Computed values

Task: estimate the HISS result for a Cd(Cu) center (site 2 of 2) in Zr2PdNiCu2In2 (P-4m2) (sublattice concentration 1/8).
Answer: density of states within about 0.4 eV of the Fermi level 0.246 states/eV per atom

Q: What does WC give for the NaCl-type gallium(III) nitride (110) surface (7.5-Å-thick slab) (remark: doubtful: it includes the strain energy of another functional's geometry)?
A: The surface energy is 2.0 J/m2.

Task: estimate the PBEsol result for Ba3SrSe3Te (Immm).
Answer: hole mass (harmonic mean over directions) 0.406 m_e, shear modulus (Hill average) 22.46 GPa, Young's modulus (Hill average) 56.46 GPa, highest zone-centre vibration of the computed cell 142.6 cm⁻¹, energy of mixing from Ba4Se3Te and Sr4Se3Te in the I4/mmm structure 10.31 meV/atom and Poisson's ratio (Hill average) 0.257

Task: estimate the HSE06 result for a neutral vanadium-on-Ru antisite defect (site 1 of 2) in VWRu6 (P-6m2) (24-atom supercell, referenced to the pure elements) (remark: doubtful: it includes the strain energy of another functional's geometry).
Answer: formation energy -0.8 eV

Q: What does PBEsol give for the NiPt (001) surface (I41/amd) (9.5-Å-thick slab)?
A: The density of states within about 0.2 eV of the Fermi level is 1.736 states/eV per atom, the spin polarisation near the Fermi level is -43.18 %, the largest spin moment on one atom is 0.778 μB and the orbital moment of the most magnetic element is 0.012 μB.

Q: What does r2SCAN give for a neutral Cu-on-Al antisite in CrCuAl2 (P4/mmm) (32-atom cell, from the pure elements)?
A: The formation energy is 0.7 eV.

Task: estimate the LDA result for SnP (R-3m).
Answer: calculated band gap 0.0 eV

Q: What does SevenNet-l3i5 (machine-learned potential) give for an Ag(Mg) center in Mg2Sc2Au3Zn (P-4m2) (sublattice concentration 1/8)?
A: The substitution energy is 0.5 eV.

Q: What does r2SCAN give for the RuRh2Pt (100) surface (I-4m2) (7.6-Å-thick slab)?
A: The surface energy is 2.7 J/m2.

Task: estimate the AM05 result for W substituting for Ag (5-fold site) in Ag6GeSO8 (I41/amd) (1 in 12) (remark: doubtful: the moment doesn't fit the electron count, so bands are partly filled on this k-mesh).
Answer: net spin moment of the cell 1.143 μB and largest spin moment on one atom 0.607 μB

Q: What does r2SCAN give for CuSnBiTe3 (P21/m) (remark: doubtful: it includes the strain energy of another functional's geometry)?
A: The formation energy is -0.1 eV/atom.

Task: estimate the HSE06 result for a Zr(V) center (next to 3 F and 3 O) in V4O3F5 (Imm2) (sublattice concentration 1/12).
Answer: substitution energy -1.7 eV

Task: estimate the HSE06 result for Ca2ScAgTe4 (P2/m).
Answer: bulk modulus 47 GPa

Q: What does r2SCAN give for the SrNiCu2 (10-10) surface (R-3m) (4.7-Å-thick slab)?
A: The surface energy is 1.2 J/m2.

Task: estimate the r2SCAN result for ZrAu3 (Pmmn).
Answer: lattice constant a 4.842 Å, lattice constant b 6.129 Å, lattice constant c 4.922 Å, density 15.51 g/cm³, mean distance to the nearest neighbour 2.875 Å and shortest distance between two atoms 2.870 Å
In the lab, it shows a = 4.802 Å (polycrystal, X-ray Rietveld refinement, on the paper's own axes).

Q: What does PBEsol give for FeAsP (P2/m)?
A: The volume is 14 Å³/atom.

Q: What does MS1 give for a neutral H interstitial in Sc2MnPt9 (P4/mmm) (24-atom cell, from the pure elements) (remark: doubtful: it includes the strain energy of another functional's geometry)?
A: The formation energy is 0.5 eV.

Task: estimate the HSE06 result for the GaAl2N3 (010) surface (Cc) (14.1-Å-thick slab).
Answer: electron affinity 2.7 eV

Task: estimate the r2SCAN result for Sc5SiS5 (C2/m).
Answer: formation energy -2.0 eV/atom

Task: estimate the HSE06 result for a neutral Mg-on-S antisite (next to 3 Mg and 3 Pb) in MgPb3S4 (R-3m) (32-atom cell, from the pure elements) (remark: doubtful: it includes the strain energy of another functional's geometry).
Answer: formation energy 3.6 eV

Task: estimate the PBEsol result for TaW3Mo8 (Immm).
Answer: lowest optical phonon at the zone centre (negative if imaginary) 137.1 cm⁻¹

Q: What does PBEsol give for the BaSr2Cu (11-20) surface (R-3m) (4.3-Å-thick slab)?
A: The surface energy is 0.5 J/m2.

Task: estimate the HSE06 result for a Co(Ag) center in φ-AgIn2 (I4/mcm) (sublattice concentration 1/8) (remark: doubtful: the k-mesh, or the interpolation on it, may be too coarse).
Answer: density of states within about 0.4 eV of the Fermi level 0.347 states/eV per atom

Q: What does r2SCAN+rVV10 give for a Ga(Si) center in zirconium orthosilicate (ZrSiO4) (I41/amd) (sublattice concentration 1/6)?
A: The substitution energy is 6.4 eV.

Q: What does r2SCAN give for the Cu2AlTeSe2 (100) surface (Cmc21) (17.7-Å-thick slab)?
A: The work function is 5.6 eV.

Q: What does HSE06 give for a Mn(V) center (site 1 of 3) in TiTa2V3C3 (P3m1) (sublattice concentration 1/12)?
A: The substitution energy is 1.3 eV.

Task: estimate the HSE06 result for α-As2Te3 (C2/m).
Answer: calculated widest gap near the Fermi level 0.768 eV and calculated gap between filled and empty levels 0.768 eV
In the lab, it shows a band gap of 1.0 eV (monoclinic, 0 K).

Q: What does SevenNet-l3i5 (machine-learned potential) give for Y6BS5 (C2/m) (remark: without LO-TO splitting)?
A: The highest zone-center phonon frequency is 423 cm-1.

Q: What does r2SCAN+rVV10 give for the Sr2PdGa10 (101) surface (I4/mmm) (4.3-Å-thick slab) (remark: doubtful: it includes the strain energy of another functional's geometry)?
A: The surface energy is 1.0 J/m2.

Q: What does HSE06 give for MgCdZn4Te6 (P3m1)?
A: The calculated widest gap near the Fermi level is 1.869 eV and the calculated gap between filled and empty levels is 1.869 eV.

Task: estimate the HSE06 result for a neutral Ag vacancy in Ba4PtAg2 (P-1) (35-atom cell).
Answer: density of states within about 0.4 eV of the Fermi level 0.531 states/eV per atom

Task: estimate the HSE06 result for the LaScCu4 (10-10) surface (P6/mmm) (14.6-Å-thick slab).
Answer: work function 3.8 eV